Calculated properties

According to HSEsol, CdZn2Y2 (P4/mbm, #127) has a mean atomic volume of 22.3 Å^3/atom.
According to MACE-MPA-0+D3(BJ) (machine-learned potential), Ga2In4Te3Se3 (P3m1, #156) (P = 4 GPa) has a mean atomic volume of 27.4 Å^3/atom.
According to SevenNet-0 (machine-learned potential), WCr6Si (Pm-3, #200) has a mean atomic volume of 12.5 Å^3/atom.
According to PBEsol, CrRuFeAl (F-43m) has a mean atomic volume of 12.0 Å^3/atom.
According to PBEsol, InSc2S (P6_3/mmc, #194) has a mean atomic volume of 20.3 Å^3/atom.
At the r2SCAN level, LuCsCl2Br2 (R3m, #160) shows a mean atomic volume of 33.7 Å^3/atom.
At the r2SCAN level, CdRh2Nd (Pmma, #51) shows a mean atomic volume of 20.6 Å^3/atom.
According to MACE-MPA-0 (machine-learned potential), InCu6O8 (Fm-3m, #225) has a mean atomic volume of 13.4 Å^3/atom.
As measured, unstrained SiSe2 (Ibam) has a volume of 28.25 Å³/atom (diffraction). At the r2SCAN+D3(BJ) level, silicon diselenide (P-3m1, #164) ([11-20] axis strained uniaxially by -1%) shows a mean atomic volume of 21.3 Å^3/atom.
According to MACE-MPA-0 (machine-learned potential), IrCoLa (Imma, #74) (P = 5 GPa) has a mean atomic volume of 17.4 Å^3/atom.
According to AM05, Pt6Sc2B (Fm-3m, #225) has a mean atomic volume of 14.9 Å^3/atom.
In the lab, V2O5 (Pmmn) shows a volume of 12.91 Å³/atom (diffraction). At the HSE06+D3(BJ) level, alpha-V2O5 (Pmmn) shows a mean atomic volume of 12.5 Å^3/atom.
At the PET-MAD-S 1.6 (machine-learned potential) level, Ge2Sn7C3 (Cm, #8) shows a mean atomic volume of 22.1 Å^3/atom.
At the PBEsol level, PbSnMgTe3 (Imm2) (+1% biaxial strain in the (100) plane) shows a mean atomic volume of 30.7 Å^3/atom.
As measured, C4H8I4Sn (P-421c) at ambient pressure has a volume of 19.25 Å³/atom (298 K, diffraction). According to CHGNet 0.3.0+D3(BJ) (machine-learned potential), C4H8I4Sn (P-42_1c, #114) (P = 4.5 GPa) has a mean atomic volume of 14.5 Å^3/atom.
At the PBEsol level, ordered Ge1.75Si0.25C (P3m1, #156) shows a mean atomic volume of 14.9 Å^3/atom.